Computed values

Rb<sub>2</sub>Se<sub>5</sub> (#12) was studied in PET-MAD-S 1.6 (machine-learned potential) (remark: without LO-TO splitting), where its highest phonon wavenumber at q = 0 (without LO–TO splitting) equals 264 1/cm.
Within r2SCAN, Tl<sub>2</sub>MnF<sub>4</sub> (#139) is found to have a magnetic moment of 0.71 μB/atom.
Pd<sub>2</sub>Cu<sub>7</sub>Sn<sub>3</sub> (#44) was studied in MACE-MPA-0 (machine-learned potential), where its K<sub>0</sub> equals 119 GPa.
Within HSE06@PBE, SnMg<sub>2</sub>F<sub>6</sub> (#189) is found to have a calculated band gap E<sub>g</sub> of 5.19 eV.
Within PBEsol, FeCoPtNi (Pmmm) (+1.5% uniaxial strain along [010], other dimensions held) is found to have a density of states N(E) averaged over approximately E<sub>F</sub> ± 0.2 eV of 0.760 states/eV per atom, a Fermi velocity averaged over the Fermi surface of 3.596 10⁵ m/s, a spin polarization around the Fermi energy of -42.77 %, a largest single-site spin moment (m<sub>max</sub>) of 2.868 μB, an E(ε) − E(0) of 2.511 meV per atom and an axial stress under uniaxial loading (tensile positive) of 4.657 GPa.
Within LDA, NbWTe4 (Cm) (remark: doubtful: it includes the strain energy of another functional's geometry) is found to have a ΔH<sub>f</sub> of -0.27 eV per atom.
orthorhombic SiSe2 (Ibam) (+3% biaxial strain in the (001) plane) was studied in LDA (remark: doubtful: it relaxed to a cell whose proportions differ from the given one's by over 8%), where its volume equals 27.3 Å³/atom. In the lab, unstrained SiSe2 (Ibam) shows a volume of 28.28 Å³/atom (diffraction).
Within HSE06, La4SbAs2Te (P2/m) is found to have a ΔH<sub>f</sub> of -1.79 eV per atom.
Within PBEsol, hexagonal rubidium hexafluoromanganate(IV) (treated as non-magnetic) is found to have an energy difference ΔE with respect to the ferromagnetically initialised state of 1963 meV per Mn atom.
Ti<sub>2</sub>ZrMoSe<sub>8</sub> (#12) ((100) in-plane biaxial strain of +3%) was studied in r2SCAN+rVV10, where its magnetic moment equals 0.18 μB/atom.
Re3Pt12Ni (P4/mmm) was studied in PET-OMat-S (machine-learned potential), where its K<sub>0</sub> equals 248 GPa.
L10 FeAu was studied in LDA, where its volume equals 14.0 Å³/atom.
Within B1WC, SrCdSSe (#160) is found to have a volume of 24.3 Å³/atom.
FeGaO3 (P63/mmc) was studied in WC, where its magnetic moment equals 0.98 μB/atom. In the lab, FeGaO3 (orthorhombic Pc2_1n, Pna21) shows a saturation moment per atom of 0.09 μB (ceramic, 5 K, vibrating sample magnetometry).
Within PBEsol+SOC, NaTiSe2 (C2/c) is found to have a magnetic moment of 0.25 μB/atom.
ordered W<sub>0.75</sub>Mo<sub>0.25</sub>O<sub>3</sub> (#47) was studied in vdW-DF (remark: without LO-TO splitting), where its highest phonon wavenumber at q = 0 (without LO–TO splitting) equals 986 1/cm.
Within PBEsol, ordered Hf<sub>0.2</sub>Ti<sub>0.8</sub>C (#166) is found to have a volume of 10.4 Å³/atom.
CaZnBiSb (#139) ((100) in-plane biaxial strain of +0.5%) was studied in r2SCAN, where its density of states N(E) averaged over approximately E<sub>F</sub> ± 0.2 eV equals 0.119 states/eV per atom, its E(ε) − E(0) equals 0.291 meV per atom and its mean in-plane stress σ<sub>∥</sub> (positive = tensile) equals 0.351 GPa.
Within r2SCAN, rhombohedral perovskite lanthanum chromite is found to have a ΔH<sub>f</sub> of -3.22 eV per atom. Experiment gives LaCrO3 (Pnma) a formation enthalpy of -1536 kJ/mol (298.15 K, from solid-state cell emf measured at 875-1175 K).
Within WC, NaCl-type lutetium bismuthide (-0.5% uniaxial deformation along [001]) is found to have a density of states N(E) averaged over approximately E<sub>F</sub> ± 0.2 eV of 0.152 states/eV per atom, a Fermi velocity averaged over the Fermi surface of 7.597 10⁵ m/s, an E(ε) − E(0) of 0.378 meV per atom and an axial stress under uniaxial loading (tensile positive) of -0.766 GPa.
MoRh2Al5 (Cm) was studied in HSE06, where its density of states N(E) averaged over approximately E<sub>F</sub> ± 0.2 eV equals 0.283 states/eV per atom.
TiMo<sub>3</sub>S<sub>4</sub>Se<sub>4</sub> (#156) was studied in r2SCAN+D3(BJ), where its volume equals 19.5 Å³/atom.
Within PBEsol+D3(BJ), ordered Ga<sub>0.5</sub>Al<sub>0.5</sub>P<sub>0.625</sub>As<sub>0.375</sub> (#25) (4 GPa) is found to have a volume of 20.0 Å³/atom.
Within r2SCAN, NbSn (#139) (+1.6% uniaxial deformation along [001]) is found to have an average transverse strain of -0.355 %.